Simulation summary

compound  space group  theory  bulk modulus [GPa]  expt.
BeAl2O4  Pnma  revTPSS  222  bulk modulus = 242 GPa (high-pressure X-ray diffraction)
scheelite-type CaMoO4  -  PBE+D3  79  bulk modulus = 81.5 GPa (single crystal, 298 K, Reuss value from single-crystal elastic constants)
magnesite (CMgO3)  -  PET-OMAD, Reuss's bound at 300 K, on a structure that the potential relaxed and DFT didn't  98  bulk modulus = 111 GPa (calcite-type rhombohedral, single crystal, single-crystal XRD under pressure)
A15 Nb3Sn  -  revPBE  158  bulk modulus = 160 GPa (300 K)